Computed values

1. trigonal GaTaCGe [P3m1, no. 156]: PBEsol (remark: doubtful: it includes the strain energy of another functional's geometry) energy of formation 0.28 eV per atom
2. tantalum disulfide (TaS2), two-dimensional (2D) nanosheet, lattice fixed to that of TaSe2: PBE density of states within about 0.2 eV of the Fermi level 0.628 states/eV per atom
3. tetragonal Sr3ZrHf2O9 [P4/mmm, no. 123], ε_biax = +3% in the (001) plane: PBEsol calculated band gap 3.25 eV
4. rhombohedral Sc3InAlN5 [R3m, no. 160], -2% [1-100] uniaxial strain: PET-OMat-S (machine-learned potential) energy relative to the unstrained cell 4.543 meV/atom, uniaxial stress, positive in tension -6.592 GPa
5. La3V4Ir4 [I-43m]: PBE lattice constant a 7.732 Å
6. Ga2AsSb [P3m1], on the lattice of Al2AsSb: PET-MAD-S 1.6 (machine-learned potential) (remark: without LO-TO splitting) top optical phonon 249 cm⁻¹
7. orthorhombic TiGeO4 [Pmmm, no. 47], +2% [100] uniaxial strain: PBE lattice constant a 2.987 Å, lattice constant b 6.435 Å, lattice constant c 6.442 Å, density 4.948 g/cm³, mean distance to the nearest neighbour 1.943 Å, shortest distance from Ge to its first shell of neighbours 1.931 Å
8. rocksalt rubidium bromide [Fm-3m, no. 225]: PBEsol mean electron mass 0.36 electron masses
9. tetragonal Ba2PbHf3O9 [P4/mmm, no. 123]: MACE-MPA-0 (machine-learned potential) (remark: without LO-TO splitting) top optical phonon 737 cm⁻¹
10. trigonal In2BPSb2 [P3m1, no. 156]: PBE energy of formation 0.22 eV per atom
11. Al4PAs3 [Pmm2]: GFN1-xTB (tight binding) (remark: without LO-TO splitting) top optical phonon 404 cm⁻¹
12. rocksalt scandium nitride, ε_biax = -2% in the (001) plane: PBEsol (remark: without LO-TO splitting) top optical phonon 369 cm⁻¹ [measured: ScN (Fm-3m): highest zone-centre phonon 340.7 cm⁻¹ (film, spectroscopic ellipsometry)]
13. collapsed tetragonal LaFe2As2: AM05 calculated band gap 0.00 eV [measured: band gap 0 eV (ThCr2Si2 type, a metal, no gap)]
14. Sc2InN3 [Immm], -2.4% biaxial strain in the (001) plane: HSE06 calculated band gap 2.09 eV
15. skutterudite cobalt triarsenide, +1.5% shear deformation between [001] and [110]: r2SCAN energy relative to the unstrained cell 1.078 meV/atom, shear stress 1.335 GPa
16. tetragonal PbHfO2S [P4/mmm, no. 123], under 3 GPa: PET-OMat-S (machine-learned potential) (remark: without LO-TO splitting) top optical phonon 495 cm⁻¹
17. monoclinic diphosphorus triselenide (P2Se3) [P21/c, no. 14], +2.4% [100] uniaxial strain: PBE+D3(BJ) lattice constant a 5.627 Å, lattice constant b 13.13 Å, density 3.994 g/cm³, mean distance to the nearest neighbour 2.304 Å, shortest distance from P to its first shell of neighbours 2.296 Å, longest distance from P to its first shell of neighbours 2.356 Å
18. monoclinic Ca2SiN2Cl2 [C2/m, no. 12], under 2 GPa: PBE bulk modulus 53 GPa
19. trigonal Rb2PtC2 [P-3m1, no. 164], lattice fixed to that of K2PtC2: HSE06@PBE calculated band gap 2.02 eV
20. trigonal ScGaAs2 [P3m1, no. 156]: PBEsol (remark: without LO-TO splitting) top optical phonon 292 cm⁻¹
21. KCoO2 [Cmme], +2% biaxial strain in the (110) plane, other dimensions held: PBEsol net moment 0.00 μB per atom
22. Li2AsPS6 [Cm], +3% biaxial strain in the (100) plane: GW (G₀W₀@PBE) calculated band gap 3.00 eV
23. monoclinic YGa2AlN4 [Pm, no. 6], -0.8% [100] uniaxial strain: PBEsol volume 12.5 Å³ per atom
24. tetragonal InCuH2O2 [P-4m2, no. 115], under 2 GPa: PET-MAD-S 1.6 (machine-learned potential) volume 10.7 Å³ per atom
25. tetragonal ordered Hf0.75Zr0.25O2 [P-4m2, no. 115], under 6 GPa: r2SCAN calculated smallest direct gap 4.990 eV
26. rhombohedral Cd4MnS5 [R3m, no. 160], ε_biax = -3% in the (0001) plane: LDA+U largest spin moment on one atom 4.446 μB
27. hexagonal TaGeC2 [P63mc, no. 186]: r2SCAN lowest optical phonon at the zone centre (negative if imaginary) 52.92 cm⁻¹
28. orthorhombic ordered Zr0.5Ti0.5Si [Pmn21, no. 31], +1% (001) biaxial strain, out-of-plane dimension fixed: MACE-MPA-0 (machine-learned potential) energy relative to the unstrained cell 3.657 meV/atom, mean in-plane stress, positive in tension 3.531 GPa
29. MgZn2-type ScOs2, +1.5% [1-100] uniaxial strain: PET-OMat-S (machine-learned potential) volume 16.9 Å³ per atom
30. tetragonal CoCuAl2 [P4/mmm, no. 123]: WC (remark: without LO-TO splitting) top optical phonon 364 cm⁻¹
31. Mo3Ni2C [P4132]: PBE net moment 0.00 μB per atom
32. spinel MgIn2O4 [Fd-3m]: PBE shear modulus (Hill average) 58.48 GPa, Young's modulus (Hill average) 152.7 GPa, elastic constant C11 189.5 GPa, elastic constant C12 101.4 GPa, elastic constant C44 70.73 GPa